DFT results

PBE0@PBE run on cubic zinc monosulfide finished: calculated lowest direct band-gap energy E_dir = 4.069 eV [experiment: band gap 3.7 eV (295 K, optical transmission)]
GGA-PBEsol run on Ag1 Cr1 Se1 Te1 (R3m), +3% biaxial strain parallel to (0001) finished: lattice parameter along the a axis = 4.432 Å, c lattice constant = 18.72 Å, theoretical density = 5.732 g/cm³, average distance from each atom to its closest neighbor = 2.467 Å, smallest first-neighbour distance of tellurium = 2.662 Å, first-shell Te bond distance (max.) = 2.812 Å
LDA run on Cl1 Sb1 Sr2 (P3m1) finished: calculated band gap = 1.0 eV
GGA-PBEsol run on thiogallate-type cadmium aluminum selenide, +0.8% biaxial strain parallel to (001) finished: lattice strain Δd/d0 of the (001) planes = -0.955 %
rigid-ion Morse (force field) run on α-quartz silicon(IV) oxide (P3_221) finished: volume = 13 Å³ per atom [experiment: volume 12.55 Å³/atom (diffraction)]
PW91 run on Ba1 S3 Sn1 (P3m1) (remark: doubtful: it includes the strain energy of another functional's geometry) finished: formation enthalpy = -0.8 eV/atom
GGA-PBEsol run on ZrSi (zirconium monosilicide) (Cmmm) finished: theoretical density = 5.661 g/cm³, average distance from each atom to its closest neighbor = 2.737 Å, lattice parameter along the a axis = 3.877 Å, unit-cell parameter b = 4.672 Å, c lattice constant = 3.864 Å, min. NN distance for Zr = 2.737 Å [experiment: ZrSi (orthorhombic): density 5.66 g/cm³]
GLLB-SC run on monoclinic GaAlO3 (C2/m), -1% biaxial strain in the (001) plane finished: calculated band gap = 6.2 eV [experiment: GaAlO3 (alloy, R-3c): band gap 6.45 eV (film, XPS energy-loss onset)]
HSE06@PBE run on ordered Hf0.5Zr0.5O2 (Pc), external pressure of 8 GPa finished: calculated band gap = 6.1 eV
GGA-PBEsol run on Si4 Ta1 Ti1 Zr2 (Pm), ε_[100] = +3%, uniaxial finished: volume = 16 Å³ per atom
RPBE run on C2 Nb2 S1 Ta2 Te1 (Pmm2), ε = +3% along [010], all other strain components zero finished: calculated band gap = 0.0 eV
r²SCAN run on Ag2 In1 (P6_3/mmc) finished: volume = 19 Å³ per atom
WC run on ordered Ga0.5Al0.5Ni (Fm-3m) finished: calculated band gap = 0.0 eV
WC run on B1 Ga4 N6 Y1 (P3m1) finished: calculated band gap = 1.5 eV
PW91 run on Co (Fm-3m), -0.5% uniaxial strain along [110] finished: magnetic moment = 1.6 μB per atom [experiment: unstrained Co (fcc, Fm-3m): saturation moment per atom 1.7 μB (approximate value)]
GGA-PBE run on Al1 Bi2 O6 Ru1 (I4/m) finished: magnetic moment = 0.1 μB per atom
GGA-PBEsol run on PdSi (palladium monosilicide) (P2_13) finished: frequency of the lowest Γ-point optical mode (negative values denote imaginary frequencies) = 67.19 cm⁻¹
GGA-PBEsol run on N3 Nb1 Ti1 Zr1 (P3m1) finished: formation enthalpy = -1.7 eV/atom
AM05 run on NaAgNb2O6 (R3) finished: conduction-band effective mass = 0.97 mₑ
GGA-PBE run on rock salt lithium bromide (remark: without LO-TO splitting) finished: highest Γ-point phonon frequency = 141 cm⁻¹ [experiment: LiBr (Fm-3m): highest zone-centre phonon 171 cm⁻¹ (film, 295 K, far-infrared transmission minimum)]
GGA-PBE run on Bi2RuFeO6 (R3) finished: lattice parameter along the a axis = 5.666 Å, c lattice constant = 13.82 Å, theoretical density = 8.699 g/cm³, average distance from each atom to its closest neighbor = 2.088 Å
SevenNet-l3i5+D3(BJ) (machine-learned potential) run on ordered In0.5Ga0.5Se (P6_3mc) finished: elastic stiffness constant C44 = 6.89 GPa
GGA-PBE run on In3Ga4N7 (R3m) finished: calculated lowest direct band-gap energy E_dir = 0.166 eV
LDA run on Ag1 Ru3 (Pm-3m) finished: electronic density of states near the Fermi level (within about 0.2 eV) = 2.027 states/eV per atom, average Fermi velocity = 2.760 10⁵ m/s, largest single-site spin moment (m_max) = 0.001 μB